| Crystal | Symmetry | System | Theory | Remark | Result | experiment |
|---|---|---|---|---|---|---|
| LaRhGa₅ | P4/mmm | - | MS1 | - | formation energy -0.62 eV/atom | - |
| IrPt₄ | I4/m | - | r2SCAN+SOC | - | density of states within about 0.4 eV of the Fermi level 1.317 states/eV per atom | - |
| ordered AlP₀.₂₅As₀.₇₅ | Pmm2 | under uniaxial strain of -1.5% in the [001] direction | SOGGA11-X | - | computed band gap 3.69 eV | - |
| HfTiBS | P-3m1 | - | PBEsol+DMFT | - | largest lasting moment of a d shell in the paramagnet 0.125 μB; largest instantaneous moment of a d shell 1.559 μB; mass enhancement of the quasiparticles 1.109 | - |
| Ga₄SnBi₂Se | I-42m | - | vdW-DF-cx | - | formation energy -0.04 eV/atom | - |
| TiSiC₂ | P3m1 | at a pressure of 3 GPa | DSH | - | computed smallest direct gap 1.909 eV | - |
| Al₄SiC₄ | P6₃mc | under biaxial strain of -0.75% in the (0001) plane | HSE06 | - | computed smallest direct gap 2.676 eV; energy relative to the unstrained cell 1.976 meV/atom; mean in-plane stress, positive in tension -3.839 GPa | unstrained Al4SiC4 (hexagonal wurtzite-type Al4SiC4, P63mc): smallest direct gap 3.2 eV (phase modulated spectroscopic ellipsometry) |
| RuPt | P4/mmm | - | HSE06 | - | volume 14.1 Å³/atom | - |
| YScAlN₃ | P3m1 | under uniaxial strain of -0.8% in the [1-100] direction | LDA | - | computed smallest direct gap 1.397 eV | - |
| ordered Cd₀.₇₅Hg₀.₂₅S₀.₂₅Te₀.₇₅ | Pm | at a pressure of 6 GPa | HSE06 | without LO-TO splitting | highest zone-center phonon frequency 290 cm-1 | - |
| magnesium boron nitride (Mg₃BN₃) | P4/mmm | applied [110]–[001] shear of +1.2% | r2SCAN | - | energy relative to the unstrained cell 0.140 meV/atom; shear stress 0.333 GPa | - |
| Nb₇Au | P4/mmm | - | AM05 | - | volume 17.6 Å³/atom | - |
| WMoIrRu | Pmmm | - | PET-OMat-S (machine-learned potential) | - | lowest optical phonon at the zone centre (negative if imaginary) 99.30 cm⁻¹ | - |
| W₂GaC | P6₃/mmc | at a pressure of 4.5 GPa | HSE06 | without LO-TO splitting | highest zone-center phonon frequency 677 cm-1 | - |
| ordered In₀.₂₅Al₀.₇₅Sb₀.₅As₀.₅ | Cm | under biaxial strain of +0.8% in the (010) plane | PBEsol | without LO-TO splitting | highest zone-center phonon frequency 343 cm-1 | - |
| BaAlAs₂O₈ | P-3m1 | - | HSE06 | - | volume 14.9 Å³/atom | - |